{"compound": "SnSiGe2", "space_group": "Cm", "system": "Cm configuration, 44% heteroatomic pairs", "method": "GFN1-xTB (tight binding)", "V/N [A^3/atom]": 25.4}
{"compound": "Al2PAs", "space_group": "P3m1", "system": "external pressure of 2 GPa", "method": "DFT (LDA)", "V/N [A^3/atom]": 20.7}
{"compound": "MgCdAsCl", "space_group": "P-6m2", "method": "PBE+D3(BJ)", "V/N [A^3/atom]": 25.0}
{"compound": "Ni4Si3Ge", "space_group": "Pm", "system": "+2% uniaxial strain along [100]", "method": "DFT (PBEsol)", "V/N [A^3/atom]": 12.2}
{"compound": "body-centered cubic molybdenum", "system": "external pressure of 3 GPa", "observed": "Mo (Im-3m) at ambient pressure: volume 15.58 Å³/atom (diffraction)", "method": "spline MEAM (force field)", "V/N [A^3/atom]": 15.7}
{"compound": "rutile stannic oxide", "space_group": "P42/mnm", "observed": "volume 11.91 Å³/atom (diffraction)", "method": "DFT (LDA)", "V/N [A^3/atom]": 11.9}
{"compound": "Fe3P (triiron phosphide)", "space_group": "I-4", "system": "uniaxial strain ∥ [001]: -1%", "method": "DFT (PBEsol)", "V/N [A^3/atom]": 10.6}
{"compound": "Sn2GeSiO8", "space_group": "P2/m", "system": "+3% biaxial strain parallel to (001)", "method": "rigid-ion Morse (force field)", "V/N [A^3/atom]": 10.7}
{"compound": "BaTiO3", "space_group": "Amm2", "observed": "volume 12.85 Å³/atom (diffraction)", "method": "rigid-ion Morse (force field)", "remark": "doubtful", "V/N [A^3/atom]": 12.8}
{"compound": "NbVAg2O6", "space_group": "Fm-3m", "method": "MACE-MPA-0 (machine-learned potential)", "V/N [A^3/atom]": 12.2}
{"compound": "GaInBi2O6", "space_group": "P-6m2", "system": "external pressure of 1.5 GPa", "method": "PET-MAD-S 1.6 (machine-learned potential)", "V/N [A^3/atom]": 14.2}
{"compound": "B4 magnesia", "observed": "MgO (Fm-3m): volume 9.33 Å³/atom (diffraction)", "method": "SCAN", "V/N [A^3/atom]": 11.7}
{"compound": "Ba2ZrTiO6", "space_group": "Fm-3m", "system": "at 10 GPa", "method": "rigid-ion Morse (force field)", "V/N [A^3/atom]": 13.0}
{"compound": "LiTaO3 (lithium tantalate)", "space_group": "Cmcm", "observed": "LiTaO3 (R3c): volume 10.57 Å³/atom (293 K, diffraction)", "method": "AM05", "V/N [A^3/atom]": 14.2}
{"compound": "perovskite-type RbNbO3", "space_group": "Amm2", "observed": "volume 13.63 Å³/atom (300 K, diffraction)", "method": "DFT (LDA)", "V/N [A^3/atom]": 12.9}
{"compound": "FeRuBi2O6", "space_group": "Pmm2", "method": "rev-vdW-DF2", "remark": "doubtful", "V/N [A^3/atom]": 13.4}